With LDA, we obtain for Ga<sub>2</sub>Al<sub>2</sub>Se<sub>3</sub>S (P3m1) a theoretical energy band gap of 0.91 eV.
With PBE+U, we obtain for Sr<sub>3</sub>CoO<sub>4</sub>F (I4/mcm) a largest atomic spin magnetic moment of 2.950 μ_B.
Calculations on a nanosheet of germanium(IV) sulfide with PBE yield a unit cell dimension a of 3.515 angstrom, an average nearest-neighbor distance of 2.264 angstrom and a thickness excluding van der Waals radii of 2.855 angstrom.
Calculations on PrCrSb3 (Pbcm) with PBE yield a unit cell dimension a of 13.21 angstrom, a unit cell dimension b of 6.249 angstrom and a c of 6.156 angstrom.
With vdW-DF2, we obtain for TiSSe (P3m1) an electronic DOS in a window of about ±0.2 eV centered on the Fermi energy of 0.135 states/eV per atom.
Calculations on Ge<sub>2</sub>Si (I-4m2) (-1% equibiaxial strain in (110)) with PBEsol (remark: without LO-TO splitting) yield a maximum zone-center phonon frequency (no LO-TO splitting) of 405 1/cm.
Calculations on HfGeO4 (Cmmm) (+1.5% biaxial strain in the (001) plane) with SevenNet-l3i5 (machine-learned potential) (remark: without LO-TO splitting) yield a maximum zone-center phonon frequency (no LO-TO splitting) of 728 1/cm.
Calculations on HAlO2 (Cmc21) (+1.6% biaxial strain in the (010) plane, other dimensions held) with PBE+D3(BJ) yield a min. optical phonon freq. at Γ (imag. as negative) of 225.4 1/cm, a mean clamped-ion dielectric constant of 2.907 and a mean long-wavelength refractive index of 1.705. As measured, unstrained HAlO2 (Cmc21) has a refractive index of 1.646 (at 589 nm, least principal value, optical mineralogy).
Calculations on wurtzite ZnSe (P63mc) with PBE yield a theoretical energy band gap of 1.39 eV. As measured, it has a band gap of 2.83 eV (wurtzite, 300 K, direct).
Calculations on AlBP<sub>2</sub> (R3m) with PBEsol yield an average volume per atom of 15.8 Å3/atom.
Calculations on ordered Pb<sub>3</sub>P<sub>0.5</sub>As<sub>1.5</sub> (R-3m) with PBEsol yield a ΔE<sub>f</sub> of 0.19 eV atom⁻¹.
Calculations on Sc3YIn2B3N9 (P31m) with PBEsol yield a conduction-band effective mass of 1.19 m0.
With PET-OMat-S (machine-learned potential), we obtain for TaFe<sub>6</sub>Si<sub>6</sub> (P6/mmm) (remark: not the ground state; without LO-TO splitting) a maximum zone-center phonon frequency (no LO-TO splitting) of 483 1/cm.
Calculations on cubic strontium hafnium oxide (Pm-3m) (at a pressure of 2 GPa) with PET-MAD-S 1.6 (machine-learned potential) yield an average volume per atom of 13.8 Å3/atom.
Calculations on K3LiO2 (Pn-3m) (at 4 GPa) with r2SCAN yield an average volume per atom of 17.6 Å3/atom.
Calculations on palladium (Fd-3m) with PBE yield an electronic DOS in a window of about ±0.2 eV centered on the Fermi energy of 1.526 states/eV per atom, a Voigt–Reuss–Hill shear modulus of 51.10 GPa, a Young's modulus E in the Hill approximation of 137.6 GPa, an elastic tensor component C<sub>11</sub> of 196.5 GPa, an elastic tensor component C<sub>12</sub> of 125.4 GPa and an elastic tensor component C<sub>44</sub> of 65.16 GPa. When Pd (Fm-3m) is measured, the shear modulus is 43 GPa (polycrystal, coarse-grained, fully dense). When Pd (fcc, Fm-3m) is measured, the Young's modulus is 115 GPa (293 K, static).